zinc-blende AlP (F-43m), +1.6% biaxial strain in the (001) plane; PET-OMat-S (machine-learned potential); elastic strain energy: 4.064 meV/atom; mean in-plane stress σ∥ (positive = tensile): 1.934 GPa
Rb2Zr2O5 (P4/mmm); DFT (PBEsol); theoretical Eg: 1.9 eV
cubic cesium lead fluoride (Pm-3m); WC; orientationally averaged effective hole mass (harmonic average): 0.333 m_0
rutile-type silica, uniaxial strain ε = -3% along [100]; PBE+D2; theoretical Eg: 5.6 eV; vs expt.: unstrained SiO2 (P42/mnm): optical gap 8.75 eV (single crystal, 290 K, optical absorption threshold)
HfZr4O10 (R-3m); DFT (PBEsol); volume: 11 Å^3/atom
AgCu11Al4 (P-4m2); PET-OMAD-S (machine-learned potential); volume: 12 Å^3/atom
Ga4B3Sb7 (R3m); DFT (PBEsol); volume: 24 Å^3/atom
CSi11 (Cm); DFT (PBE); theoretical density: 2.402 g/cm³; mean nearest-neighbor separation: 2.212 Å; lattice parameter a: 12.38 Å; lattice constant b: 3.735 Å; cell parameter along the c axis: 10.59 Å; lattice angle β of the conventional cell: 115.1 degrees
BaIrAgIn2 (I4mm), uniaxial strain ε = -1% along [110]; DFT (r2SCAN); mean transverse normal strain: 0.369 %
SrAuSi3 (I4mm); PET-MAD-S 1.6 (machine-learned potential); lowest optical-branch frequency at the BZ center (negative for an imaginary mode): 99.90 cm^-1
RhNi5Cu2Al8 (Cmmm); DFT (PBEsol); theoretical density: 6.282 g/cm³; mean nearest-neighbor separation: 2.497 Å; lattice parameter a: 5.804 Å; lattice constant b: 8.207 Å; cell parameter along the c axis: 8.206 Å; average nearest-neighbor distance at the 14-coordinate Rh site: 2.688 Å
Ti2SiGe (Pmmm); DFT (PBE); lattice parameter a: 3.661 Å; lattice constant b: 3.788 Å; cell parameter along the c axis: 4.457 Å; theoretical density: 5.277 g/cm³; mean nearest-neighbor separation: 2.634 Å; shortest Si–X distance (X in the first shell): 2.634 Å
HgZnS2 (R3m), -2.4% biaxial strain in the (11-20) plane, other dimensions held; DFT (PBEsol); theoretical Eg: 0.5 eV
BaY2MnO5 (Immm); LDA+U; magnetic moment per atom: 0.5 μ_B/atom
Li2AgSb (Cmcm), +2.4% biaxial strain in the (001) plane; DFT (r2SCAN); volume: 21 Å^3/atom; vs expt.: unstrained Li2AgSb (F-43m): volume 17.83 Å³/atom (diffraction)
β-gallium nitride, biaxially strained by +1% in the (110) plane; PET-OMAD-S (machine-learned potential); elastic strain energy: 2.650 meV/atom; mean in-plane stress σ∥ (positive = tensile): 3.706 GPa
CoAg2Cu (Pmm2), biaxially strained by -1.5% in the (001) plane; EAM (force field); volume: 14 Å^3/atom
2H-NbSe2 (P63/mmc); rVV10; average DOS within approximately ±0.2 eV of the Fermi level: 1.012 states/eV per atom; shear modulus (VRH average): 18.58 GPa; Hill Young's modulus EH: 49.09 GPa; elastic stiffness c11: 131.2 GPa; elastic stiffness c12: 46.99 GPa; elastic stiffness c13: 13.85 GPa; vs expt.: C11 106 GPa, C12 14 GPa, C13 31 GPa
SiGe (Ama2), uniaxial strain ε = +1.6% along [100]; PET-MAD-S 1.6 (machine-learned potential); elastic strain energy: 2.037 meV/atom; stress along the uniaxial loading direction (positive for tension): 1.895 GPa
SnSiGe2 (I-42d), -3% biaxial strain in the (001) plane, other dimensions held; HSE06@PBE; theoretical lowest direct band-gap energy E_dir: 1.057 eV
La5MnOs3O16 (P-1); PBE+U; volume: 13 Å^3/atom
K2Na2V2O7 (P63/mmc); PBE+U; maximum local spin moment: 0.000 Bohr magnetons
WMo3N4 (P-3m1), biaxially strained by +4.5% in the (0001) plane; SCAN; average DOS within approximately ±0.2 eV of the Fermi level: 0.418 states/eV per atom
hollandite-type RbRu4O8, biaxially strained by +3.6% in the (001) plane; PET-OMAD-S (machine-learned potential); volume: 13 Å^3/atom